Computed values

In2P2O7 (space group P21/c, no. 14)
functional: r2SCAN+rVV10
volume: 14.4 Å³ per atom
measured: volume = 14.54 Å³/atom (diffraction)

Mg2CdZn2S5 (space group I-4m2, no. 119)
functional: HSE06
volume: 22.1 Å³ per atom

CuCdAl3Sb2Te3 (space group Imm2, no. 44)
functional: r2SCAN+rVV10
volume: 29.4 Å³ per atom

Y2ScS3 (space group P63/mmc, no. 194)
functional: r²SCAN
volume: 20.1 Å³ per atom

SrCaHgSn (space group P4/nmm)
functional: r²SCAN
volume: 30.1 Å³ per atom

Sn4AsP3 (space group P-3)
functional: r2SCAN+rVV10
volume: 26.0 Å³ per atom

Rb2WO2F4 (space group Cm)
functional: r²SCAN
volume: 16.7 Å³ per atom

Cs2InGaTe4 (space group C2/c, no. 15)
functional: r2SCAN+rVV10
volume: 40.9 Å³ per atom

TmHO (space group P21/c, no. 14)
functional: r²SCAN
volume: 13.0 Å³ per atom

Ca2YAsSe2 (space group Immm)
functional: r2SCAN+rVV10
volume: 25.4 Å³ per atom

indium(III) iodide (space group P-3, no. 147)
functional: r²SCAN
volume: 40.4 Å³ per atom

Li2PdAg2 (space group R-3m, no. 166)
functional: rev-vdW-DF2
volume: 15.4 Å³ per atom